Q: What does PET-OMat-S (machine-learned potential) give for RuNiAl4 in I4/mmm (-0.5% biaxial strain in the (001) plane)?
A: The atomic volume is 16.0 A^3/atom.

Q: What does optB88-vdW give for trigonal Te in P3$_1$21?
A: The atomic volume is 35.8 A^3/atom.
When it is measured, the volume is 33.77 Å³/atom (diffraction).

Q: What does DFT-PBEsol give for Ga2AlP3 in P3m1 (-2% uniaxial strain along [0001])?
A: The atomic volume is 20.0 A^3/atom.

Task: estimate the rev-vdW-DF2 result for Ga3Al3N4Sb2 in P3m1 (at 8 GPa).
Answer: atomic volume 14.3 A^3/atom

Q: What does DFT-PBE give for BC8 Ge (at 8 GPa)?
A: The atomic volume is 19.9 A^3/atom.
In the lab, Ge (Fd-3m) at ambient pressure shows a volume of 22.63 Å³/atom (diffraction).

Task: estimate the rev-vdW-DF2 result for TaSnS4 in P2/m.
Answer: atomic volume 22.1 A^3/atom

Task: estimate the r²SCAN+D3(BJ) result for 1T'-TaTe$_2$ (-1% biaxial strain in the (001) plane).
Answer: atomic volume 26.1 A^3/atom
In experiments on unstrained TaTe2 (C2/m), the volume is 26.32 Å³/atom (diffraction).

Q: What does SevenNet-l3i5 (machine-learned potential) give for Cd2SnGeO6 in R3?
A: The atomic volume is 11.9 A^3/atom.

Q: What does PBE+U give for SrLaCrO4 in P2_12_12_1?
A: The atomic volume is 14.6 A^3/atom.

Task: estimate the GFN1-xTB (tight binding) result for CoNi$_3$Si$_8$ in R$\bar{3}$m (-1% uniaxial strain along [100]).
Answer: atomic volume 14.5 A^3/atom

Q: What does GFN1-xTB (tight binding) give for NbWS3Se in P3m1 (-1.5% biaxial strain in the (0001) plane) (remark: doubtful: it relaxed to a cell whose proportions differ from the given one's by over 8%)?
A: The atomic volume is 16.6 A^3/atom.

Q: What does PET-OMAD-S (machine-learned potential) give for SeSn$_3$Te$_2$ in P$\bar{3}$m1 (-1.5% biaxial strain in the (0001) plane)?
A: The atomic volume is 29.0 A^3/atom.

Task: estimate the DFT-PBE result for Mn$_{12}$SnTi$_3$ in Cm.
Answer: atomic volume 12.5 A^3/atom

Task: estimate the DFT-r2SCAN result for LaPb$_3$ in Pm$\bar{3}$m.
Answer: atomic volume 30.2 A^3/atom
In the lab, it shows a volume of 30.16 Å³/atom (diffraction).

Q: What does DFT-r2SCAN give for AlCOSc in R3m (at 20 GPa)?
A: The atomic volume is 11.8 A^3/atom.
In the lab, AlCOSc (R-3m) at ambient pressure shows a volume of 11.55 Å³/atom (293 K, diffraction).

Task: estimate the DFT-PBE result for HfTi3O8 in Cmmm (+1.5% biaxial strain in the (010) plane).
Answer: atomic volume 11.4 A^3/atom

Q: What does DFT-PBE give for CaCd$_2$Co$_9$ in P4/mbm?
A: The atomic volume is 13.9 A^3/atom.

Task: estimate the MACE-MPA-0 (machine-learned potential) result for ordered Ge$_{0.25}$Si$_{0.75}$ in R3m.
Answer: atomic volume 21.1 A^3/atom

Task: estimate the PET-OMAD-S (machine-learned potential) result for Hf3As2S3 in P-62m.
Answer: atomic volume 19.8 A^3/atom

Task: estimate the DFT (LDA) result for CNTiV in P4/mmm (+2% uniaxial strain along [001]).
Answer: atomic volume 9.0 A^3/atom

Task: estimate the DFT-PBE result for cuprite (Cu$_2$O).
Answer: atomic volume 13.5 A^3/atom
As measured, it has a volume of 12.97 Å³/atom (diffraction).

Task: estimate the DFT (LDA) result for CaMoO$_6$Pb$_2$ in Fm$\bar{3}$m.
Answer: atomic volume 13.7 A^3/atom

Task: estimate the MACE-MPA-0 (machine-learned potential) result for AlCGaO in R3m (at 20 GPa).
Answer: atomic volume 10.9 A^3/atom

Q: What does SevenNet-0 (machine-learned potential) give for SiSmZn in P4/nmm (-1.5% uniaxial strain along [100])?
A: The atomic volume is 20.2 A^3/atom.

Task: estimate the LDA+SOC result for rock-salt SSc.
Answer: atomic volume 16.6 A^3/atom
When SSc (Fm-3m) is measured, the volume is 17.23 Å³/atom (diffraction).

Task: estimate the MACE-MPA-0 (machine-learned potential) result for B$_2$CoNi$_2$Pt in Fmm2.
Answer: atomic volume 9.7 A^3/atom

Q: What does DFT-PBE give for Ni2HfTiO6 in R3?
A: The atomic volume is 10.8 A^3/atom.

Q: What does WC give for HfZr5C3N3 in Cm?
A: The atomic volume is 12.3 A^3/atom.

Task: estimate the DFT-PBE result for O$_2$Ti in P6$_3$/mmc.
Answer: atomic volume 24.7 A^3/atom
When O2Ti (P42/mnm) is measured, the volume is 10.40 Å³/atom (diffraction).

Task: estimate the DFT-PBEsol result for CVW in Pmn2$_1$ (-1.6% uniaxial strain along [100]).
Answer: atomic volume 11.4 A^3/atom

Q: What does DFT-PBE give for GaGeSiV$_9$ in Pmm2?
A: The atomic volume is 13.4 A^3/atom.

Q: What does r²SCAN+rVV10 give for ordered In$_{0.75}$Ga$_{0.25}$P$_{0.25}$Sb$_{0.75}$ in Pmm2 (+1.2% uniaxial strain along [001])?
A: The atomic volume is 30.8 A^3/atom.